DFT results

Q: What does PBEsol give for TiMoN2 (space group P-6m2)?
A: The cell volume per atom is 9.7 Å³/atom.

Q: What does PBEsol give for RuIr (space group R-3m)?
A: The cell volume per atom is 13.7 Å³/atom.

Task: estimate the rev-vdW-DF2 result for CuSe (space group P4/nmm).
Answer: cell volume per atom 18.9 Å³/atom
Experiment gives CuSe (P63/mmc) a volume of 19.31 Å³/atom (diffraction).

Q: What does r2SCAN give for Sc2InCu3O6 (space group C2/m)?
A: The cell volume per atom is 13.1 Å³/atom.

Task: estimate the PET-OMat-S (machine-learned potential) result for TaSi (space group Fm-3m).
Answer: cell volume per atom 17.1 Å³/atom

Task: estimate the PBEsol result for Al6As3Sb2P (space group Cm).
Answer: cell volume per atom 24.4 Å³/atom

Task: estimate the PBEsol result for chalcopyrite BeSiAs2.
Answer: cell volume per atom 18.8 Å³/atom

Q: What does PET-OMAD-S+D3(BJ) (machine-learned potential) give for BiPTa2O4S4 (space group Cm)?
A: The cell volume per atom is 17.3 Å³/atom.

Task: estimate the PET-OMAD-S+D3(BJ) (machine-learned potential) result for Cs2Pb2IBr5 (space group I4/mmm).
Answer: cell volume per atom 40.1 Å³/atom

Task: estimate the MACE-MPA-0 (machine-learned potential) result for ScIn3Te4 (space group I-42m).
Answer: cell volume per atom 33.4 Å³/atom

Task: estimate the LDA result for MnSnH3 (space group Cmcm).
Answer: cell volume per atom 8.9 Å³/atom

Task: estimate the r2SCAN+D3(BJ) result for 1T-HfS2 (space group P-3m1).
Answer: cell volume per atom 22.2 Å³/atom

Task: estimate the r2SCAN result for D022 VNi3 (space group I4/mmm).
Answer: cell volume per atom 10.9 Å³/atom
Experiment gives VNi3 (I4/mmm) a volume of 11.14 Å³/atom (diffraction).

Task: estimate the rigid-ion Morse (force field) result for Ba3SiO5 (space group I4/mcm).
Answer: cell volume per atom 17.0 Å³/atom
Experimentally, Ba3SiO5 (I4/mcm) has a volume of 16.62 Å³/atom (diffraction).

Q: What does PET-OMat-S (machine-learned potential) give for Ca6Ag6As5P (space group P-6)?
A: The cell volume per atom is 21.6 Å³/atom.

Q: What does MACE-MPA-0 (machine-learned potential) give for CoAu (space group P4/mmm)?
A: The cell volume per atom is 14.6 Å³/atom.